Formula & Symmetry & Case & Functional & Remark & Result & experiment \\
\hline
PdInSn & P3m1, No. 156 & (11-20) surface, film thickness 3.4 Å & MACE-MPA-0 (machine-learned potential) & - & surface energy per unit area 0.56 J m-2 & - \\
MnFe6Co & Amm2, No. 38 & point defect Vac(Fe)^{0} (site 1 of 4), 32-atom supercell, referenced to the pure elements & PBEsol & - & energy of formation 2.12 eV & - \\
GaAlB4N6 & Cm, No. 8 & point defect Pb(Al), 1 out of 6 & PBE & - & net spin magnetic moment per cell 1 Bohr magnetons; largest on-site spin moment 0.199 Bohr magnetons & - \\
AlInGa2S6 & R3 & - & PBEsol & - & theoretical largest energy gap near the Fermi level 0.924 eV; theoretical E_gap (HOMO-LUMO) 0.924 eV & - \\
B2 CoFe & Pm-3m & (110) surface, 8.0 Å film & PBE & - & work function φ 4.86 eV & - \\
AlBAs2 & C2/m, No. 12 & - & SevenNet-0 (machine-learned potential) & - & enthalpy of formation -0.08 eV/atom & - \\
Ge3Sn3N8 & C2, No. 5 & point defect H(i)^{0}, 28-atom supercell, referenced to the pure elements & PBEsol & - & energy of formation 0.23 eV & - \\
epsilon-indium monoselenide & P-6m2, No. 187 & - & PBE+D3(BJ) & - & harmonic mean of the directional hole effective masses 0.107 m_e & InSe (hexagonal): hole mass = 0.5 m_e (in the basal plane) \\
CaCuP & P63/mmc & neutral Ca vacancy, 24-atom cell & r²SCAN & - & average DOS within approximately ±0.4 eV of the Fermi level 0.201 states/eV per atom & - \\
MgSn2O5 & Cmcm, No. 63 & (001) surface, film thickness 15.3 Å & PBE+D3(BJ) & doubtful: it includes the strain energy of another functional's geometry & surface energy per unit area 1.85 J m-2 & - \\
SnSiGe2 & Pm, No. 6 & point defect Si(i)^{0}, 24-atom host supercell & r²SCAN & - & average DOS within approximately ±0.4 eV of the Fermi level 0.124 states/eV per atom & - \\
CuIn2PS2 & I-4m2, No. 119 & (100) surface, film thickness 8.0 Å & PBE & doubtful: it includes the strain energy of another functional's geometry & surface energy per unit area 0.46 J m-2 & - \\
Fe4Co6Mn5Ni & Fmmm, No. 69 & - & MEAM (force field) & - & S-wave velocity of the polycrystalline material 2.764 km s⁻¹; Debye temperature Θ_D from the average sound velocity 409.2 K & - \\
SiGe & Pmma, No. 51 & (100) surface, 9.8 Å thick hydrogen-passivated film & r²SCAN & - & ionisation energy 4.68 eV & - \\
InScZnO4 & R3m, No. 160 & (11-20) surface, film thickness 6.8 Å & PBE & - & ionisation energy 5.21 eV & - \\
AlGaO3 & R3c, No. 161 & (11-20) surface, film thickness 7.3 Å & PBEsol+D3(BJ) & - & ionisation energy 7.05 eV & - \\
In2Ga & I4/mmm, No. 139 & - & PET-OMAD-S (machine-learned potential) & - & enthalpy of formation 0.04 eV/atom & - \\
TaMo2CrN4 & P-6m2, No. 187 & point defect Vac(Cr)^{0}, 32-atom supercell, referenced to the pure elements & PET-OMat-S (machine-learned potential) & - & energy of formation 1.61 eV & - \\
molybdenum tetraboride & Immm, No. 71 & (110) surface, film thickness 12.6 Å & PBEsol & - & theoretical bandgap 0.00 eV & - \\
Cu2InAlO4 & P-3m1, No. 164 & (10-10) surface, film thickness 8.0 Å & PBE+D3(BJ) & - & CBM depth below vacuum 4.34 eV & - \\
Ga2PN & P-4m2, No. 115 & - & optB88-vdW & - & average volume per atom 16.3 Å³ per atom & - \\
CuAg4Al & Pm, No. 6 & - & PET-MAD-S 1.6 (machine-learned potential) & - & incompressibility 94 GPa & - \\
TiGeO4 & Cmmm, No. 65 & (010) surface, film thickness 9.6 Å & LDA & - & CBM depth below vacuum 7.16 eV & - \\
delafossite AgInO2 & R-3m & - & HSE06 & - & theoretical bandgap 1.52 eV & band gap = 2.1 eV (3-layer polytype, powder, diffuse reflectance) \\
Al2GaAs3 & Cc, No. 9 & - & GFN1-xTB (tight binding) & - & S-wave velocity of the polycrystalline material 2.576 km s⁻¹; Debye temperature Θ_D from the average sound velocity 303.9 K & - \\
Na4SbVAs4 & I222, No. 23 & - & PBE & - & incompressibility 26 GPa & - \\
scandium oxide & R-3c, No. 167 & (10-11) surface, film thickness 6.6 Å & rigid-ion Morse (force field) & doubtful & surface energy per unit area 1.96 J m-2 & - \\
Sb2SSeTe & P21/m, No. 11 & (010) surface, film thickness 8.1 Å & r²SCAN & doubtful: it includes the strain energy of another functional's geometry & surface energy per unit area 0.12 J m-2 & - \\
Al2CTe & R3m, No. 160 & - & PBE & - & polycrystalline shear modulus in the Voigt-Reuss-Hill approximation 38.70 GPa; aggregate Young's modulus Y (VRH) 95.69 GPa; elastic tensor component C11 153.5 GPa; elastic tensor component C12 31.16 GPa; elastic tensor component C13 22.27 GPa; elastic tensor component C33 99.48 GPa & - \\
Ge4S3Se5 & C2, No. 5 & - & PET-OMat-S (machine-learned potential) & - & incompressibility 17 GPa & - \\
TiSnSe4 & P2/m & - & LDA & doubtful: it includes the strain energy of another functional's geometry & enthalpy of formation -0.67 eV/atom & - \\
monoclinic ZrO2 & P21/c & (010) surface, 7.8 Å film & HSE06@PBE & - & theoretical smallest valence-to-conduction band gap at the same k-point 3.523 eV & bulk ZrO2 (monoclinic, P21/c): smallest direct gap = 5.3 eV (electron energy loss spectroscopy) \\